BaS3 [P-421m], +1% biaxial strain in the (001) plane by vdW-DF-C09 => calculated band gap Eg 1.31 eV; vs experiment: BaS3 (P-421m): band gap = 2.51 eV (nanostructure, diffuse reflectance)
TiNbRu3Al [Amm2] by MACE-MPA-0 (machine-learned potential) => Voigt–Reuss–Hill shear modulus 113.5 GPa, VRH Young's modulus 295.7 GPa, Poisson's ratio (Hill) 0.302, aggregate compressional wave velocity VP 6.733 km s⁻¹, polycrystalline shear wave velocity 3.585 km s⁻¹, ΘD (elastic) 486.2 K
Ag3In3Te5Se [Cm] by optB88-vdW (remark: doubtful: it includes the strain energy of another functional's geometry) => ΔEf -0.18 eV per atom
Ti4TaRu3Al2 [P4mm, no. 99] by SCAN => near-Fermi-level density of states (DOS, window half-width ≈ 0.2 eV) 0.914 states/eV per atom
Ti3Ru [P4/mmm, no. 123] by HSE12s+SOC => near-Fermi-level density of states (DOS, window half-width ≈ 0.2 eV) 0.886 states/eV per atom, mean Fermi velocity ⟨vF⟩ 3.195 10⁵ m/s
YNiSi [P4/nmm, no. 129] by PBEsol (remark: without LO-TO splitting) => highest Γ-point phonon frequency 335 cm⁻¹
MgHf3C4 [Pm-3m, no. 221] by PBEsol => bulk modulus 208 GPa
V2IrC [R-3m, no. 166] by PBEsol => average volume per atom 11.2 Å³ per atom
aluminum (Al) [R-3m, no. 166] by SG4 => average volume per atom 16.1 Å³ per atom; vs experiment: Al (Fm-3m): volume = 16.60 Å³/atom (diffraction)
wurtzite CdS [P63mc], -1% uniaxial strain along [0001] by r2SCAN => strain energy 0.491 meV atom⁻¹, uniaxial stress σ (positive in tension) -0.622 GPa
ε-FeSi-type nickel monosilicide, -2% biaxial strain in the (001) plane by HSE06 => calculated band gap Eg 0.00 eV; vs experiment: unstrained NiSi (Pnma): band gap = 0 eV (metallic, no gap)
HgCd2SSe2 [P3m1] by PBEsol+D3 => ΔEf -0.46 eV per atom
Au3NbSeTe3 [R3m, no. 160] by PBEsol+U => CBM effective mass 0.36 mₑ
RhPt5 [Cmmm, no. 65] by PBEsol => near-Fermi-level density of states (DOS, window half-width ≈ 0.2 eV) 1.819 states/eV per atom, Voigt–Reuss–Hill shear modulus 85.48 GPa, VRH Young's modulus 233.5 GPa, Poisson's ratio (Hill) 0.365, aggregate compressional wave velocity VP 4.469 km s⁻¹, polycrystalline shear wave velocity 2.057 km s⁻¹
β-GaS [P63/mmc] by LDA => average volume per atom 20.7 Å³ per atom; vs experiment: volume = 21.57 Å³/atom (diffraction)
ordered MgHf0.5Ti0.5O3 [R3, no. 146] by PBEsol => bulk modulus 173 GPa
hexagonal diamond silicon, +0.75% biaxial strain in the (0001) plane by rMS-RPBEl => average volume per atom 20.7 Å³ per atom; vs experiment: unstrained Si (Fd-3m): volume = 20.02 Å³/atom (diffraction)
Cs2TiSe3 [Cmcm, no. 63], -2% biaxial strain in the (010) plane by PET-MAD-S 1.6 (machine-learned potential) => strain energy 3.966 meV atom⁻¹, average in-plane normal stress (+ tensile, − compressive) -0.926 GPa
ordered TiNiGe0.5Si0.5 [R3m, no. 160] by LDA => average volume per atom 13.9 Å³ per atom
V6Ge2P [P-62m, no. 189] by HSE06 => near-Fermi-level density of states (DOS, window half-width ≈ 0.2 eV) 0.726 states/eV per atom
TaWAl [Fmm2, no. 42] by SOGGA => ΔEf -0.06 eV per atom
ordered Ba0.5Sr0.5Te [R3m, no. 160] by PBEsol+D3(BJ) => ΘD (elastic) 184.7 K
GdGaAl3 [I4mm, no. 107] by PBEsol => softest optical mode frequency at q = 0 (negative if unstable) 99.54 cm⁻¹
wurtzite BeTe [P63mc] by evGW0@r2SCAN => calculated band gap Eg 3.36 eV; vs experiment: BeTe (zinc blende, F-43m): band gap = 2.8 eV (300 K, indirect, optical reflection)
MgZnSn2Se3Te [Cm] by PBEsol => mass density 5.404 g/cm3, ⟨dNN⟩ 2.616 Å, lattice parameter a 14.83 Å, b-axis lattice constant 4.128 Å, c-axis length 7.119 Å, conventional-cell β 102.8 deg
ordered Sr1.5Ca0.5Cu [P4/mmm, no. 123] by PBEsol => second-order elastic constant C33 42.81 GPa, second-order elastic constant C44 13.85 GPa, directionally averaged bare plasma frequency 3.553 eV, in-plane Drude plasma frequency 3.433 eV, c-axis Drude plasma frequency 3.781 eV, ρ × λ (directional average) 16.74 10⁻¹⁶ Ω m²
VB3 [C2/m] by r2SCAN => lattice parameter a 7.588 Å, b-axis lattice constant 2.941 Å, c-axis length 5.890 Å, mass density 4.492 g/cm3, ⟨dNN⟩ 1.843 Å, conventional-cell β 110.3 deg
Mg2ScPd2 [C2/m, no. 12], -0.8% uniaxial strain along [001] by PET-OMAD-S (machine-learned potential) (remark: without LO-TO splitting) => highest Γ-point phonon frequency 279 cm⁻¹
La3Ni2Au2 [C2/m, no. 12] by HSE06 => near-Fermi-level density of states (DOS, window half-width ≈ 0.4 eV) 0.571 states/eV per atom
LaPdGe2Si [I4mm, no. 107], +1% biaxial strain in the (100) plane by HSE06 => softest optical mode frequency at q = 0 (negative if unstable) 92.34 cm⁻¹
AuZn [P-6m2], on the lattice of AuAl by r2SCAN+rVV10 => calculated band gap Eg 0.00 eV; vs experiment: unstrained AuZn (CsCl type, Pm-3m): band gap = 0 eV (a metal, no gap)
AgCu8 [I4/mmm, no. 139] by PBEsol => calculated band gap Eg 0.00 eV